Simulation summary

* calcium tungstate (CaWO4) [I41/a, No. 88]: DFT-PBEsol computed band gap Eg 4.09 eV
* ZrSSe [P3m1, No. 156], (0001) biaxial strain, ε = +3%: HSE12s computed band gap Eg 1.51 eV; vs experiment: ZrSSe (P-3m1): band gap = 1.46 eV (single crystal, n-type, approximate)
* Ta3TiW2C3 [P3m1, No. 156]: DFT-HSE06 computed band gap Eg 0.00 eV
* wurtzite CdSe [P63mc], -2.25% uniaxial strain along [11-20]: DFT-r2SCAN computed band gap Eg 1.01 eV; vs experiment: unstrained CdSe (wurtzite, P63mc): band gap = 1.75 eV (298 K)
* ordered In0.5Ga0.5Te [P4/mmm, No. 123], 3 GPa: HSEsol computed band gap Eg 0.00 eV
* ordered Al0.25In0.75Te [I422, No. 97]: LAK (remark: doubtful: so small a gap may close between the k-points) computed band gap Eg 0.02 eV
* Ag2CdGeS4 [I-42m]: B3LYP computed band gap Eg 1.94 eV; vs experiment: Ag2CdGeS4 (Pna21): band gap = 2.32 eV (UV/vis/NIR diffuse reflectance)
* LiF2H [P63/mmc, No. 194]: DFT-HSE06 computed band gap Eg 10.67 eV
* PdPt2In3 [P-3m1, No. 164]: DFT-HSE06 computed band gap Eg 0.00 eV
* ErIrSi3 [I4mm]: HSE12s computed band gap Eg 0.00 eV
* Cd2SiGeN4 [I-4]: DFT-PBEsol computed band gap Eg 1.31 eV
* NbAu3 [P4/nmm, No. 129]: HISS computed band gap Eg 0.00 eV